Within DFT (r2SCAN), Pd$_{2}$YZn in P6$_{3}$/mmc, hexagonal is found to have a calculated density of 8.216 g/cm3, a mean NN distance of 2.706 Å, a lattice parameter a of 4.372 Å, a c-axis length of 8.965 Å and a shortest Pd–X distance (X any atom) of 2.627 Å. In the lab, it shows a = 4.373, c = 8.914 Å (X-ray diffraction).
N$_{5}$WZr$_{4}$ in R$\bar{3}$m, rhombohedral was studied in DFT (r2SCAN), where its calculated density equals 8.830 g/cm3, its mean NN distance equals 2.253 Å, its lattice parameter a equals 3.220 Å, its c-axis length equals 38.88 Å and its ⟨d$_{NN}$⟩ (W site, 6-fold coordination) equals 2.200 Å.
CoCs$_{2}$I$_{6}$Li in P$\bar{3}$m1, trigonal was studied in DFT (r2SCAN), where its calculated density equals 4.632 g/cm3, its mean NN distance equals 2.960 Å, its lattice parameter a equals 8.069 Å, its c-axis length equals 6.950 Å and its ⟨d$_{NN}$⟩ (Co site, 6-fold coordination) equals 2.661 Å.
SnZnSSe in P63mc was studied in hybrid DFT (HSE06), where its calculated density equals 4.315 g/cm3, its mean NN distance equals 2.510 Å, its lattice parameter a equals 3.980 Å, its c-axis length equals 16.56 Å and its ⟨d$_{NN}$⟩ (Sn site, 4-fold coordination) equals 2.917 Å.
Within DFT (r2SCAN), SrNbF6 in Fm-3m (-3.6% uniaxial strain along [110]) is found to have a calculated density of 2.900 g/cm3, a mean NN distance of 2.033 Å, a shortest F nearest-neighbour distance of 1.979 Å, a first-shell F bond distance (max.) of 1.982 Å and a mean strain normal to the load axis of 1.569 %.
Within DFT (r2SCAN), Mg2GeSe4 in Fd-3m (+1.5% biaxial strain in the (001) plane) is found to have a calculated density of 4.449 g/cm3, a mean NN distance of 2.494 Å, a shortest Mg nearest-neighbour distance of 2.675 Å, a first-shell Mg bond distance (max.) of 2.715 Å and an out-of-plane strain ε$_{⊥}$ for the (001) orientation of -1.619 %.
Within r2SCAN+rVV10, Mo$_{2}$SbTe$_{3}$ in P$\bar{3}$m1, trigonal is found to have a calculated density of 7.979 g/cm3, a mean NN distance of 2.784 Å, a lattice parameter a of 3.404 Å, a c-axis length of 28.89 Å and a ⟨d$_{NN}$⟩ (Mo site, 6-fold coordination) of 2.777 Å.
NbHfB2 in Amm2 was studied in DFT (r2SCAN), where its calculated density equals 10.05 g/cm3, its mean NN distance equals 2.158 Å, its lattice parameter a equals 3.169 Å, its lattice parameter b equals 3.383 Å, its c-axis length equals 9.029 Å and its ⟨d$_{NN}$⟩ (Hf site, 7-fold coordination) equals 2.513 Å.
Within DFT (r2SCAN), Ge$_{3}$Hf$_{2}$Ti$_{2}$ in C2/m, monoclinic is found to have a calculated density of 8.998 g/cm3, a mean NN distance of 2.652 Å, a lattice parameter a of 10.18 Å, a lattice parameter b of 3.732 Å, a c-axis length of 6.924 Å and a ∠(a, c) of the conventional cell of 109.8 degrees.
F$_{3}$TlYb in Pm$\bar{3}$m, cubic was studied in DFT (r2SCAN), where its calculated density equals 8.745 g/cm3, its mean NN distance equals 2.357 Å, its lattice parameter a equals 4.353 Å and its ⟨d$_{NN}$⟩ (Tl site, 12-fold coordination) equals 3.078 Å.
PdIr3Ge2 in P-6m2 was studied in DFT (r2SCAN), where its calculated density equals 15.84 g/cm3, its mean NN distance equals 2.559 Å, its lattice parameter a equals 4.248 Å, its c-axis length equals 5.558 Å and its ⟨d$_{NN}$⟩ (Pd site, 3-fold coordination) equals 2.453 Å.
Within DFT (r2SCAN), CrGeV$_{6}$ in Pm$\bar{3}$, cubic (+2.4% axial strain in the [001] direction) is found to have a calculated density of 6.774 g/cm3, a mean NN distance of 2.371 Å, a shortest V nearest-neighbour distance of 2.259 Å, a first-shell V bond distance (max.) of 2.926 Å and a mean strain normal to the load axis of -0.619 %.
Within DFT (PBEsol), MnPt$_{5}$Sb in P4/mmm, tetragonal is found to have a calculated density of 16.58 g/cm3, a mean NN distance of 2.708 Å, a lattice parameter a of 3.905 Å, a c-axis length of 7.567 Å and an average distance from the Pt site to its first coordination shell of 2.743 Å.
K2CuAuI6 in I4/mmm was studied in DFT (r2SCAN), where its calculated density equals 4.647 g/cm3, its mean NN distance equals 2.905 Å, its lattice parameter a equals 8.140 Å, its c-axis length equals 11.87 Å and its average distance from the I site to its first coordination shell equals 2.798 Å.
AgAu$_{5}$Bi$_{2}$Ga$_{2}$ in P3m1, trigonal was studied in DFT (PBEsol), where its calculated density equals 12.41 g/cm3, its mean NN distance equals 2.710 Å, its lattice parameter a equals 4.440 Å, its c-axis length equals 12.93 Å and its ⟨d$_{NN}$⟩ (Ag site, 7-fold coordination) equals 2.855 Å.
Within DFT (PBEsol), Cu$_{2}$Ni$_{2}$O$_{6}$Te in C2/m, monoclinic is found to have a calculated density of 6.422 g/cm3, a mean NN distance of 2.021 Å, a lattice parameter a of 5.394 Å, a lattice parameter b of 8.809 Å, a c-axis length of 5.370 Å and a ∠(a, c) of the conventional cell of 108.4 degrees.
Si$_{4}$TiWZr$_{2}$ in Pm, monoclinic was studied in DFT (r2SCAN), where its calculated density equals 6.862 g/cm3, its mean NN distance equals 2.525 Å, its lattice parameter a equals 5.117 Å, its lattice parameter b equals 3.740 Å, its c-axis length equals 6.661 Å and its ∠(a, c) of the conventional cell equals 92.06 degrees.
Within DFT (r2SCAN), Mo$_{5}$Ta$_{3}$ in P4/mmm, tetragonal is found to have a calculated density of 12.95 g/cm3, a mean NN distance of 2.744 Å, a lattice parameter a of 3.193 Å, a c-axis length of 12.87 Å and a ⟨d$_{NN}$⟩ (Ta site, 14-fold coordination) of 2.961 Å.
CdCl$_{6}$Pb$_{2}$ in P$\bar{3}$1m, trigonal was studied in r2SCAN+rVV10, where its calculated density equals 4.721 g/cm3, its mean NN distance equals 2.713 Å, its lattice parameter a equals 7.201 Å, its c-axis length equals 5.792 Å and its ⟨d$_{NN}$⟩ (Cl site, 3-fold coordination) equals 2.819 Å.
AtO$_{4}$Y$_{3}$ in P4/mmm, tetragonal was studied in hybrid DFT (HSE06), where its calculated density equals 6.104 g/cm3, its mean NN distance equals 2.386 Å, its lattice parameter a equals 3.949 Å, its c-axis length equals 9.434 Å and its average distance from the Y site to its first coordination shell equals 2.280 Å.
Within DFT (r2SCAN), InNi$_{5}$Sn$_{2}$ in R3m, rhombohedral (pressure: 2 GPa) is found to have a calculated density of 9.080 g/cm3, a mean NN distance of 2.491 Å and a ⟨d$_{NN}$⟩ (In site, 8-fold coordination) of 2.783 Å.
Within hybrid DFT (HSE06), ZnLa2PbO6 in R-3 is found to have a calculated density of 7.849 g/cm3, a mean NN distance of 2.158 Å, a lattice parameter a of 5.850 Å, a c-axis length of 13.84 Å and a ⟨d$_{NN}$⟩ (Zn site, 6-fold coordination) of 2.106 Å.
Within DFT (r2SCAN), B$_{4}$NPSb$_{2}$ in R3m, rhombohedral is found to have a calculated density of 5.030 g/cm3, a mean NN distance of 1.930 Å, a lattice parameter a of 3.401 Å, a c-axis length of 32.79 Å and an average distance from the B site to its first coordination shell of 2.061 Å.
Cd$_{2}$HgPbSe$_{4}$ in Ama2, orthorhombic was studied in hybrid DFT (HSE06), where its calculated density equals 6.212 g/cm3, its mean NN distance equals 2.705 Å, its lattice parameter a equals 8.988 Å, its lattice parameter b equals 8.978 Å and its c-axis length equals 12.57 Å.